First-principles data

* MoRuPt4Si6 (molybdenum ruthenium platinum silicide) (Pm, #6): AM05 cell volume per atom 14.4 Å³ per atom
* CsCuO2 (Cmcm), -1.5% biaxial strain in the (001) plane: PBEsol cell volume per atom 20.9 Å³ per atom [experimental value: unstrained CsCuO2 (Cmcm): volume = 21.59 Å³/atom (diffraction)]
* K2AuInI6 (potassium gold indium iodide) (P4/mmm, #123): PET-OMat-S (machine-learned potential) (remark: without LO-TO splitting) highest-frequency Γ mode without LO–TO splitting 133 1/cm
* KCaZrNbO6 (F-43m): MACE-MPA-0 (machine-learned potential) cell volume per atom 13.9 Å³ per atom